Simulation summary

When unstrained AgCuSe (Pmmn) is measured, the volume is 17.57 Å³/atom (diffraction). AgCuSe in P4/nmm (+1% uniaxial strain along [110]) was studied in PET-OMAD-S (machine-learned potential), where its cell volume per atom equals 17 Å3/atom.
Experiment gives unstrained ZnSe (F-43m) a volume of 22.76 Å³/atom (diffraction). zinc-blende ZnSe (-0.5% (001) biaxial strain) was studied in Stillinger-Weber (force field), where its cell volume per atom equals 23 Å3/atom.